DFT results

DFT (LDA) run on NaAsS2 [Cc, No. 9] finished: atomic volume = 21 Å^3/atom; vs expt.: NaAsS2 (P21/c): volume 23.00 Å³/atom (diffraction)